First-principles data

Crystal  Symmetry  System  measured  Functional  Calculated band gap [eV]
magnesium metagermanate ilmenite  -  ε_[0001] = -1%, uniaxial  unstrained MgGeO3 (Pbca): optical gap = 5.68 eV (polycrystal, 295 K, diffuse reflectance)  LDA (VWN)  4.04
argon  Pm-3n, No. 223  external pressure of 6 GPa  Ar (solid, Fm-3m) at ambient pressure: band gap = 14.16 eV (4.2 K, exciton absorption series limit)  LDA (VWN)  8.24
Au2BrI  P-421m  +1% uniaxial strain along [110], other dimensions held  -  HSE06+D3(BJ)  2.71
SnPd5Y  P4/mmm, No. 123  -  -  HISS  0.00
Ga2InCa  Cmcm, No. 63  -  -  WC  0.00
MgZn3Se3Te  Amm2  -  -  GGA-PBEsol  1.13
Al3InP3As  P3m1, No. 156  at the lattice parameters of InAl3P3Sb  -  HSE  2.16
Cd3Al3Bi3SeS2  Cm  on the lattice of Cd3Ga3Bi3SeS2  -  r²SCAN+D4+SOC  0.00
magnesium orthovanadate  Cmce, No. 64  +1.5% equibiaxial strain in (100), other strain components zero  unstrained Mg3V2O8 (Cmce): optical gap = 3.85 eV (fundamental absorption boundary, optical absorption)  DSH  6.76
bismuth tetratitanate  C2/m, No. 12  ε_[010] = +1%, uniaxial  unstrained Bi2Ti4O11 (monoclinic, C2/c): optical gap = 3.24 eV (powder, UV-Vis diffuse reflectance)  HSE12  3.99
MnSTe  F-43m  -  -  PBEsol+DMFT  0.00
rhombohedral zinc thioindate  R3m, No. 160  (0001) biaxial strain, ε = +1.5%  unstrained ZnIn2S4 (R3m): band gap = 2.86 eV (single crystal, optical absorption at room temperature)  HSE06+D3  1.22
SnHfO4  Cmmm, No. 65  (001) biaxial strain, ε = +1%  -  GLLB-SC  4.79
Zn4HgS5  I-4, No. 82  +1.6% equibiaxial strain in (001), other strain components zero  -  r²SCAN0  3.36
AlGaCu2O4  Pmma, No. 51  -  CuAl0.5Ga0.5O2 (alloy, R-3m): band gap = 2.84 eV (optical absorption)  r²SCAN+D3(BJ)-ATM  1.81
Zn8S5Te3  P3m1, No. 156  -  -  EV93  0.82
Al2Cu4HfY  P-6m2, No. 187  -  -  HSE  0.00
HgAg2SiTe4  I-42m, No. 121  -  -  HSE  0.64
InFrS2  C2/c, No. 15  -  -  HSE  3.31
Ca2Rb2AsSb  P4mm, No. 99  -  -  M06  2.58
half-Heusler TiCoSb  F-43m  +1.6% biaxial strain in the (001) plane  -  GW (G0W0 from PBE)  1.36
K2NiF4-type calcium orthosilicate  -  +3% equibiaxial strain in (100), other strain components zero  -  HSE  6.11
Zn5S2Se2Te  R3m  -  -  HSE12+SOC  1.22
BaHfP2O8  P-3m1  +1.5% biaxial strain in the (0001) plane  -  HSE  5.99
HfMo2VC4  I4/mmm  on the lattice of HfNb2VC4  -  GGA-PBEsol  0.00
Nb2AsP  Pc, No. 7  +1.8% shear deformation between [100] and [010]  -  HSE  0.00
Al4CaAs4Se  R3m, No. 160  -  -  evGW0@r²SCAN  2.27
silver selenogallate  P42/m, No. 84  -  AgGaSe2 (I-42d): band gap = 1.79 eV (single crystal, 80 K, optical absorption edge)  r²SCAN  2.50
ZnCdMg2O4  P-4m2, No. 115  -  -  HSE  2.92
Mg2CdO3  P-3m1  at 6 GPa  -  GW (G0W0 from r²SCAN)  4.29
magnesium telluride  P42/mnm, No. 136  external pressure of 1.5 GPa  MgTe (F-43m) at ambient pressure: band gap = 3.5 eV (quoted in the Experimental column of Table 1)  sX-LDA  2.80
full-Heusler Co2TiGe  -  -  -  PBEsol+SOC  0.00